| crystal | symmetry | system | experiment | method | remark | theoretical E_gap [eV] |
|---|---|---|---|---|---|---|
| BaHfAs2O8 | P-3m1 | - | - | LMBJ | - | 5.93 |
| carbon bisulfide (CS2) | P42/mnm | under 4 GPa | - | mBJ+SOC | - | 2.62 |
| CdIn2S4 | R-3m | - | CdIn2S4 (Fd-3m): band gap 2.21 eV (300 K, indirect, reflectivity) | HSE06+D3 | - | 1.54 |
| VRh8 | I4/mmm | under 3 GPa | - | HISS | - | 0.00 |
| palladium monosilicide (PdSi) | Pm-3m | under 3 GPa | PdSi (B31, Pnma) at ambient pressure: band gap 0 eV (a metal, no gap) | HSE06 | - | 0.00 |
| Co2PdNi4 | I4mm | - | - | PBEsol | - | 0.00 |
| scheelite-type barium molybdate(VI) | I41/a | uniaxial [100] strain of -1.5% | unstrained BaMoO4 (scheelite, I41/a): optical gap 4.47 eV (powder, ball-milled 30 min at 850 rpm, crystallite size 27 nm, UV-Vis absorption) | HSE06 | - | 5.70 |
| C10H4F2O2Te | Pnma | - | - | DSH | - | 5.27 |
| Sr2HfBiO6 | P21/c | - | - | MS1 | - | 0.00 |
| PdAu3Sn6 | P3m1 | -2.4% equibiaxial strain in (0001) | - | PBEsol | - | 0.00 |
| TiTaNiSi5 | P4/mmm | - | - | vdW-DF | - | 0.00 |
| SnSi4O9 | C2 | - | - | evGW0@r2SCAN | - | 5.61 |
| Mg3La4Ag | P4/mmm | - | - | v2-sregTM | - | 0.00 |
| W5Al2C3 | R-3m | - | - | r²SCAN | - | 0.00 |
| Zn2Cd2S2SeTe | C2 | - | - | LDA | - | 0.74 |
| ordered Au2Te0.5Se2.5 | I4/m | using the Ag4TeSe5 cell parameters | - | HSE06 | - | 0.00 |
| Ca2Co3As4 | P4mm | - | - | BLYP | - | 0.00 |
| hexagonal LiO | P63/mmc | -3% biaxial strain in the (10-10) plane | unstrained LiO (P63/mmc): optical gap 3.0 eV (powder, 295 K, UV/Vis diffuse reflectance) | GW (G0W0@HSE06) | - | 6.93 |
| Ba2MoWO8 | I-4 | - | - | B1WC | - | 5.74 |
| Mg8TiSi3O16 | Pm | - | - | HSE06 | - | 6.47 |
| RhCo3Ni2Ga6 | I4/mmm | +1.5% equibiaxial strain in (110) | - | HSE06 | - | 0.00 |
| Zn4GeSb3 | Pm-3m | - | - | LDA | - | 0.00 |
| Sr2NiAu | P63/mmc | - | - | r²SCAN | - | 0.00 |
| MoCrW | P-4m2 | - | - | rMGGAC | - | 0.00 |
| Au3InSb2 | Cmcm | +1% uniaxial strain along [100] | - | HSE06 | - | 0.00 |
| C7H5Br2NO2 | P-1 | +2% [010] uniaxial strain, lateral dimensions fixed | - | M05-2X | - | 6.42 |
| BeMg3S2Se2 | R3m | -2.25% biaxial (10-10) strain at constant perpendicular cell length | - | HSE06 | - | 3.68 |
| K2Mg2SbBi | P4mm | - | - | PBEsol | - | 0.92 |
| Ag8Cu | C2/m | +4.5% biaxial strain in the (100) plane | - | SG4 | - | 0.00 |
| Mg3La4Ge | P4/mmm | - | - | MS-B86bl | - | 0.00 |
| MnTiCl6 | R-3 | - | - | r²SCAN | doubtful | 1.43 |
| C18H12P4 | P-1 | under 1 GPa | - | r2SCAN0 | - | 1.80 |